DFT results

Calculations on Al3Ga4InSb8 [R3m] with PBE+D4 (remark: doubtful: the gap is so narrow that the bands may be crossed or inverted) yield a calculated electronic band gap of 0.0 eV.

Calculations on MgGaScO4 [R3m] with DFT-PBE yield a volume of 12 Å³/atom.

Calculations on NbW2MoSe8 [Imm2] with PBE+D3(BJ) yield a maximum distance from Se to its first-shell neighbors of 2.572 Å.

With DFT-PBE, we obtain for SnZn2SiO6 [R3] (+2% biaxial strain in the (0001) plane) a harmonic average of the effective mass of holes over crystal directions of 2.708 m₀, an E_strain of 9.553 meV atom⁻¹ and an avg. in-plane stress (+ = tension) of 7.330 GPa.

Calculations on strontium hafnate [R3m] with CHGNet 0.3.0 (machine-learned potential) (remark: doubtful) yield a volume of 14 Å³/atom.

Calculations on rhombohedral CsGeBr3 [R3m] (+0.75% shear strain between [0001] and [11-20]) with PET-MAD-S 1.6 (machine-learned potential) yield an E_strain of 0.066 meV atom⁻¹ and a shear stress of 0.074 GPa.

With PET-OMat-S (machine-learned potential), we obtain for AlMnLa2O6 [P4/mmm] (at 10 GPa) a volume of 11 Å³/atom.

Measurements on LuH2 (Fm-3m) find a volume of 10.62 Å³/atom (diffraction). Calculations on cubic lutetium dihydride with DFT-PBE yield a volume of 10 Å³/atom.

With DFT-PBE, we obtain for HgMgSe2 [R3m] (+1.6% biaxial strain in the (0001) plane) a volume of 29 Å³/atom.

Calculations on Ti3Si3N8 [Pm] with DFT-PBE (remark: doubtful: it includes the strain energy of another functional's geometry) yield an enthalpy of formation of -1.1 eV per atom.

With DFT-PBE, we obtain for Al2Ga2SbAs3 [Cm] (+2.25% biaxial strain in the (010) plane) a volume of 26 Å³/atom.

Calculations on GaIn2BAs4 [I-4] (+2% biaxial strain in the (100) plane, other dimensions held) with AM05 (remark: doubtful: the gap is so narrow that the bands may be inverted) yield an electron effective mass m* of 0.03 m₀.

With DFT-PBE, we obtain for Fe5Co3PtNi [Amm2] (-2% biaxial strain in the (001) plane) an electronic DOS in a window of about ±0.2 eV centered on the Fermi energy of 0.917 states/eV per atom, a spin polarisation near the Fermi level of -55.49 % and a highest spin moment of any atom of 2.643 Bohr magnetons.

With DFT-PBE, we obtain for sodium indium tungstate [I-4] a calculated electronic band gap of 2.0 eV.

With PBE+U, we obtain for Rh8FeMg3O16 [Cm] a lattice constant a of 10.59 Å, a cell length b of 6.096 Å, a unit-cell edge length c of 10.59 Å and a lattice angle β of the conventional cell of 109.7 deg.

Calculations on SnCs2BrI5 [I4mm] with r2SCAN+D3(BJ)-ATM yield an electron effective mass m* of 0.24 m₀.